Simulation summary

LDA gives a sheet of Mo3WSe8 a computed band gap of 1.53 eV. HSE06@PBE predicts that ordered In$_{0.5}$Ga$_{0.5}$Se (P3m1) has a computed band gap of 1.00 eV. PBE predicts that the (110) surface of Ca3CdO4 (P4/mmm) (4.8 Å film) has a computed band gap of 2.10 eV. r²SCAN+D3(BJ) predicts that SeTe$_{5}$ (C2) has a computed band gap of 0.42 eV. LDA predicts that the GeSb$_{2}$SnTe$_{5}$(010) surface (Cm) (9.3-Å-thick slab) has a computed band gap of 0.00 eV. LDA gives simple cubic germanium a computed band gap of 0.00 eV. In experiments on YScO3 (phase not stated), the band gap is 5.8 eV (film, co-sputtered on Ge). PBEsol gives the (010) surface of YScO3 (P21/m) (3.7 Å film) a computed band gap of 3.59 eV. Experiment gives GaInO3 (β-Ga2O3 type, C2/m) a band gap of 3.3 eV (approximate). HSE06@PBE gives GaInO$_{3}$ (R32) a computed band gap of 3.24 eV. r²SCAN+D3(BJ) gives GeO$_{6}$S$_{2}$ (P2$_{1}$/c) a computed band gap of 3.83 eV. rev-vdW-DF2 predicts that MoReS4 (C2/m) has a computed band gap of 0.00 eV. When CsMgCl3 (P63/mmc) is measured, the band gap is 8.5 eV. rSCAN predicts that caesium magnesium chloride (P6$_{3}$/mmc) has a computed band gap of 6.15 eV. PBE predicts that the orthorhombic yttrium orthochromite(100) surface (8.4-Å-thick slab) (remark: not the ground state) has a computed band gap of 0.51 eV.